compound; space group; system; method; remark; result; expt.
monoclinic H4MnO2Br2; C2/m, no. 12; +2% [010] uniaxial strain; r2SCAN; "not the ground state; doubtful"; hole mass (harmonic mean over directions) 1.649 m_e; -
TaW; Cmmm; -; PBE; -; "lattice constant a 3.240 Å; lattice constant b 4.628 Å; lattice constant c 4.541 Å; density 17.79 g/cm³; mean distance to the nearest neighbour 2.789 Å"; -
monoclinic Ta2TiC3; C2/m, no. 12; uniaxial ε_[100] = -4.5%, ε⊥ = 0; CHGNet 0.3.0 (machine-learned potential); -; "energy relative to the unstrained cell 32.27 meV/atom; uniaxial stress, positive in tension -22.82 GPa"; -
wurtzite cadmium telluride; P63mc, no. 186; -; PBEsol; -; volume 33.9 Å³/atom; CdTe (F-43m): volume = 34.01 Å³/atom (diffraction)
tetragonal Ba4CaO5; I4/mmm, no. 139; biaxially strained by +0.8% in the (100) plane; PET-OMat-S+D3(BJ) (machine-learned potential); -; "energy relative to the unstrained cell 1.044 meV/atom; mean in-plane stress, positive in tension 0.982 GPa"; -
monoclinic Pt3PdGeSi3; Pm, no. 6; -; PBEsol; -; energy of formation -0.66 eV/atom; -
tetragonal PbSiGe2; P-4m2, no. 115; P222 ordering; r2SCAN; doubtful: it includes the strain energy of another functional's geometry; energy relative to the P-4m2 order -0.009 meV/atom; -
orthorhombic K2CuAs; Cmcm, no. 63; P = 4.5 GPa; optB88-vdW; -; mean electron mass 0.37 m_e; -
hexagonal InMnO3; P63/mmc, no. 194; -; PBEsol; not the ground state; net moment 0.74 μB/atom; -
trigonal CdZnSSe; P3m1, no. 156; -; MACE-MPA-0 (machine-learned potential); -; volume 24.9 Å³/atom; -
beta-silicon nitride; P63/m, no. 176; +1.5% biaxial (0001) strain at constant perpendicular cell length; GFN1-xTB (tight binding); -; calculated smallest direct gap 4.882 eV; unstrained Si3N4 (cubic spinel, Fd-3m): band gap = 4.8 eV (powder, soft X-ray absorption and emission spectroscopy)
Mg4SSe2Te; Amm2; -; LDA; -; mean electron mass 0.20 m_e; -
monoclinic In2GaP3; Cc, no. 9; -; r2SCAN; doubtful: it includes the strain energy of another functional's geometry; energy of formation -0.41 eV/atom; -
trigonal Sc3Y2AlN6; P3m1, no. 156; -; PET-MAD-S 1.6 (machine-learned potential); -; lowest optical phonon at the zone centre (negative if imaginary) 106.8 cm⁻¹; -
rhombohedral K3Au3Sb2; R-3m, no. 166; fixed Rb3Au3Sb2 cell; RPBE; -; calculated smallest direct gap 1.186 eV; -
α-sodium aluminate; -; -; PBE+D3; doubtful: it includes the strain energy of another functional's geometry; energy of formation -2.68 eV/atom; NaAlO2 (Pna21): formation enthalpy = -273 kcal/mol (298 K)
HfMoO5; Pm; -; HSE06; -; calculated band gap 1.68 eV; -
rhombohedral AgCu2Al; R-3m, no. 166; P = 4 GPa; optB88-vdW; -; calculated band gap 0.00 eV; -
TaTi2VSi4; Pmm2; -; PET-OMAD-S (machine-learned potential); doubtful: it relaxed to a cell whose proportions differ from the given one's by over 8%; energy of formation -0.47 eV/atom; -
W7Mo; C2/m; +2.4% biaxial strain in the (001) plane, other dimensions held; AM05; -; density of states within about 0.2 eV of the Fermi level 0.497 states/eV per atom; -
rhombohedral RuAu4; R-3m, no. 166; biaxially strained by +0.75% in the (0001) plane; PBE; -; net moment 0.21 μB/atom; -
orthorhombic potassium niobate; Amm2, no. 38; -; PBEsol; -; calculated band gap 1.92 eV; -
rhombohedral Al2AsSb; R3m, no. 160; under +3% shear between [1-100] and [0001]; PET-OMat-S+D3(BJ) (machine-learned potential); without LO-TO splitting; top optical phonon 365 cm-1; -
rhombohedral Mn4O3S3; R32, no. 155; biaxially strained by +3% in the (0001) plane; MACE-MPA-0 (machine-learned potential); -; volume 15.6 Å³/atom; -